Simulation summary

r2SCAN run on orthorhombic CuMnS2 (Pna21) finished: average volume per atom = 19.0 Å3/atom
r²SCAN+D4 run on monoclinic P6S3 (C2/c) finished: crystal density = 2.06 g/cm³, formation energy with respect to competing phases = 273 meV per atom
PBE run on triclinic La2O5Te (P-1) finished: calculated minimum direct energy gap = 3.44 eV
r2SCAN run on BaSr3S4 (I4/mmm) finished: formation energy per atom = -2.43 eV/atom
r2SCAN run on CeRe4B4 (P42/n) finished: formation energy per atom = -0.39 eV/atom
r²SCAN+rVV10 run on Bi (C2/c) finished: formation energy per atom = 0.08 eV/atom
HSE06 run on orthorhombic C2K2N5V (Cmm2) finished: calculated energy band gap = 2.08 eV
PBE run on hexagonal Mg3Nd (P63/mmc) finished: shear elastic modulus = 15 GPa, modulus of elasticity = 41 GPa
r2SCAN run on trigonal AsMn2Rh3 (P-3m1) finished: largest atom-resolved magnetic moment = 4.01 μ_B, magnetization = 1.38 T, modulus of the electron spin polarization P(EF) = 95 %, energy of the lowest non-ferromagnetic order relative to the ferromagnetic state = 45.9 meV per magnetic atom
r2SCAN run on CsSnAs (P63mc) finished: magnetic moment per atom = 0.00 μB/atom
r²SCAN+U, with Eu²⁺ and U = 5 eV run on LiEuAlO3 (Cc) finished: band gap calculated using r²SCAN+U with explicit 4f electrons = 2.19 eV
r2SCAN run on hexagonal potassium fluorogermanate (P63mc) finished: average volume per atom = 14.5 Å3/atom; vs observed: K2GeF6 (P-3m1): volume = 14.13 Å³/atom (diffraction)
r²SCAN+rVV10 fit to orders, Monte Carlo run on CaCrSb (P4/nmm), transition: Néel finished: antiferromagnetic ordering temperature T_N by total-energy mapping = 500 K
PBEsol+DMFT at 600 K with a fixed double counting run on tetragonal Co10Ge5Mn4Ta (I4/m), double counting: fixed, kelvin: 600 finished: relative DMFT spectral weight of the magnetic ions at the poorer gap edge (taken as 0 for no gap or a gap set by a wide band) = 0.0 %
r2SCAN run on cubic magnesium plumbide (Mg2Pb) (Fm-3m) finished: crystal density = 5.34 g/cm³, formation energy with respect to competing phases = -50 meV per atom, cohesive energy = 2.25 eV/atom; vs observed: density = 5.1 g/cm³ (antifluorite)
r²SCAN+D4 run on triclinic NbO4Ti (P-1) finished: average volume per atom = 10.9 Å3/atom